DFT results

| Compound | Space group | System | Functional | Result | observed |
|---|---|---|---|---|---|
| Li2CaSiO4 (lithium calcium silicate) | I-42m, no. 121 | temperature: 300 | HSE06 | HSE06 κ_ph(300 K) along the crystallographic c axis from the Peierls–Boltzmann equation 4.78 W/m·K | - |
| AgInSiTe4 | I-4, no. 82 | - | r²SCAN+rVV10 | heat of formation -0.22 eV per atom | - |
| CdAlSbTe | R3m, no. 160 | - | r2SCAN | BTE-calculated LTC along the a axis at room temperature using r2SCAN 9.76 W/m·K; κ_lat,b (300 K, BTE, r2SCAN) 9.76 W/m·K; κ_L,c(300 K) from DFT (r2SCAN) + phonon BTE 7.01 W/m·K; phonon mean-free-path at a normalised accumulated thermal conductivity of 0.5 at room temperature (Peierls–Boltzmann equation, r²SCAN) 60.0 nm; isotopically pure average lattice thermal conductivity at room temperature (r2SCAN, BTE) 9.03 W/m·K; four-phonon scattering rate of heat-carrying phonons normalized to their total rate at room temperature (Boltzmann equation, r2SCAN functional) 20.0 % | - |
| lutetium aluminum garnet (LuAG) | - | - | r²SCAN0 | calculated smallest direct band-gap energy E_g,dir 7.77 eV; volumetric mass density 6.81 g/cm3; energy above the convex hull of competing phases -19 meV atom⁻¹ | optical gap 7.28 eV (8 K, host exciton peak), density 6.7 g/cm³ (garnet) |
| Tl2SnO3 | Pnma, no. 62 | - | G₀W₀@r²SCAN, before the exciton | one-shot GW bandgap before subtracting the exciton binding energy 2.32 eV | - |
| Ca3YIn4 | P4/mmm, no. 123 | - | r2SCAN | heat of formation -0.59 eV per atom | - |
| RbRhP | P4/nmm, no. 129 | - | r2SCAN | total magnetic moment per atom 0.00 μB per atom | - |
| ZrMoGe | Pnma, no. 62 | - | r2SCAN | heat of formation -0.65 eV per atom | - |